| Formula | Symmetry | Case | expt. | Method | Remark | Result |
|---|---|---|---|---|---|---|
| ScMgH5 | #123 | - | - | r²SCAN | - | E_f -0.38 eV per atom |
| BaAuTeF | #67 | - | - | r²SCAN+rVV10 | - | computed minimum direct energy gap 1.90 eV |
| TlV2O4(IO3)3 | #46 | - | - | HSE | - | computed minimum direct energy gap 2.66 eV; computed electronic band gap Eg with SOC included 2.66 eV |
| NdCuSi | P-6m2 | - | - | r²SCAN | - | E_f -0.66 eV per atom |
| Ca2SbSeI5 | #12 | - | - | r²SCAN+rVV10 | - | E_f -1.33 eV per atom |
| BiBO3 | #182 | - | BiBO3 (P21/c): volume = 13.07 Å³/atom (diffraction) | r²SCAN+rVV10 | - | average volume per atom 13.0 Å³ per atom |
| RbCoO3 | P63/mmc | - | - | r²SCAN | - | magnetic moment per atom 0.40 Bohr magnetons per atom |
| BaCu2Se2 | I4/mcm | - | BaCu2Se2 (Pnma): volume = 21.75 Å³/atom (diffraction) | r²SCAN+rVV10 | - | average volume per atom 24.3 Å³ per atom |
| Cs3AuPb2Ge2 | #59 | - | - | r²SCAN+rVV10 | - | average volume per atom 40.2 Å³ per atom |
| orthorhombic LaFeO3 | - | transition: Néel | Néel temperature = 750 K (perovskite, G-type) | r²SCAN+U fit to orders, Monte Carlo | - | Néel temperature TN from a fit to the energies of magnetic orderings 615 K |
| wurtsalt ZnZrN2 | P3m1 | - | - | r²SCAN | - | magnetic moment per atom 0.00 Bohr magnetons per atom |
| BaNi3V2O8(OH)2 | #166 | - | - | r²SCAN+U | the magnetic order is undecided | maximum local magnetic moment 1.67 Bohr magnetons; net magnetization 0.34 T; E(lowest non-FM order) − E(FM) 0.0 meV per magnetic atom |
| alpha-KNO3 | #62 | - | volume = 15.96 Å³/atom (298 K, diffraction) | GGA-PBE | - | average volume per atom 17.0 Å³ per atom |
| Sr2NiRuO6 | #87 | - | - | r²SCAN+U | - | maximum local magnetic moment 1.72 Bohr magnetons; net magnetization 0.39 T; spin polarization ratio at the Fermi energy (absolute value) 100 %; E(lowest non-FM order) − E(FM) 27 meV per magnetic atom |
| Co21Ir2B6 | #225 | - | - | r²SCAN | the magnetic order is undecided | magnetic moment per atom 1.10 Bohr magnetons per atom |
| double perovskite Sr2CrRuO6 | #225 | - | - | r²SCAN | - | density ρ 6.01 g cm⁻³; energy above the convex hull of competing phases -49 meV/atom; cohesive energy Ec 5.47 eV per atom |
| Na2CoFe2O5 | Pc | - | - | r²SCAN | - | magnetic moment per atom 0.00 Bohr magnetons per atom |
| KGeCl3 | #11 | - | - | r²SCAN | - | density ρ 2.49 g cm⁻³; energy above the convex hull of competing phases -41 meV/atom; cohesive energy Ec 3.22 eV per atom |
| CsMgFeTe3 | #63 | - | - | HSE | - | computed minimum direct energy gap 1.63 eV |
| LaGdCuO4 | #107 | - | - | r²SCAN | - | E_f -2.87 eV per atom |
| cubic antiperovskite Ba3SbN | Pm-3m | - | - | r²SCAN+rVV10 | - | average volume per atom 32.9 Å³ per atom |
| Tl2Hg3S4 | #72 | no spin | - | r²SCAN+rVV10 | - | E_f -0.28 eV per atom |
| Sr3LaFe4O12 | #167 | - | - | r²SCAN+U | - | density ρ 5.85 g cm⁻³; energy above the convex hull of competing phases -1 meV/atom; DOS at the Fermi level 0.13 per eV per atom |
| MgZn2P2 | #137 | - | - | LAK | - | magnetic moment per atom 0.00 Bohr magnetons per atom |
| Ti2FeCu3Ga2 | #224 | - | - | r²SCAN | - | average volume per atom 13.2 Å³ per atom |
| KBaYCl6 | #174 | - | - | r²SCANh | - | E_f -2.66 eV per atom |
| Ca2N | R-3m | - | - | r²SCAN | - | computed energy gap 0.00 eV |
| LiYS2 | R-3m | - | - | QSGW with the vertex | - | QP energy gap at the vertex-corrected QSGW level 3.57 eV; Eg^dir (QSGW + vertex) 4.69 eV |
| Pb2ZnWO6 | R3 | - | - | r²SCAN | - | average volume per atom 13.0 Å³ per atom |
| EuBeF4 | #88 | - | - | r²SCAN | the magnetic order is undecided | magnetic moment per atom 1.17 Bohr magnetons per atom |
| Lu3O2NSe | #160 | - | - | r²SCAN | - | density ρ 9.93 g cm⁻³; energy above the convex hull of competing phases 82 meV/atom; cohesive energy Ec 6.57 eV per atom |
| Tl4Mn3Cl12 | #139 | - | - | r²SCAN | - | E_f -1.36 eV per atom |